{"compound": "SiGe", "space_group": "P-6m2", "system": "In substituting for Si (next to 4 Ge), 6.25% In", "method": "DFT-PBEsol", "lattice constant a [Å]": 3.935, "c [Å]": 12.99, "doped-site bond distance d_avg, averaged over the 4 nearest neighbours [Å]": 2.548, "ΔV/V (per-atom volumes) [%]": 1.642}
{"compound": "rock salt LiBr", "system": "Li-site Mn, dopant: Mn, 3.7%", "method": "DFT-PBE", "lattice constant a [Å]": 5.522, "doped-site bond distance d_avg, averaged over the 6 nearest neighbours [Å]": 2.761, "ΔV/V (per-atom volumes) [%]": 0.528}
{"compound": "edgarbaileyite (Hg₆Si₂O₇)", "method": "DFT-PBEsol", "lattice constant a [Å]": 11.84, "lattice constant b [Å]": 7.596, "c [Å]": 6.026, "conventional-cell β [degrees]": 111.2, "experimental value": "a = 11.725, b = 7.698, c = 5.967 Å (Guinier X-ray powder diffraction, on the paper's own axes)"}
{"compound": "In2Al2N3As", "space_group": "Cm", "method": "DFT-PBEsol", "lattice constant a [Å]": 11.29, "lattice constant b [Å]": 3.520, "c [Å]": 6.218, "crystal density [g/cm^3]": 5.440, "mean nearest-neighbour distance [Å]": 2.027, "conventional-cell β [degrees]": 98.14}
{"compound": "Zn₃Si₂GeN₆", "space_group": "P31m, No. 157", "method": "DFT-r2SCAN", "lattice constant a [Å]": 5.346, "c [Å]": 5.245}
{"compound": "GeSi₂N₄", "space_group": "P2₁/m, No. 11", "system": "Si-site Sb (site 1 of 2), dopant: Sb, 25%", "method": "DFT-PBEsol", "lattice constant a [Å]": 8.133, "lattice constant b [Å]": 3.042, "doped-site bond distance d_avg, averaged over the 4 nearest neighbours [Å]": 2.058}
{"compound": "WTaS4", "space_group": "P-6m2", "system": "Br substituting for S (next to 3 Ta), 1 in 16", "method": "rev-vdW-DF2", "lattice constant a [Å]": 3.249, "c [Å]": 12.41, "doped-site bond distance d_avg, averaged over the 3 nearest neighbours [Å]": 2.670, "ΔV/V (per-atom volumes) [%]": 1.409}
{"compound": "HfNbO₄", "space_group": "Pmmn, No. 59", "method": "DFT-PBE", "lattice constant a [Å]": 3.574, "lattice constant b [Å]": 3.593, "c [Å]": 10.39, "crystal density [g/cm^3]": 8.352, "mean nearest-neighbour distance [Å]": 2.050, "separation of the closest pair of atoms [Å]": 2.038}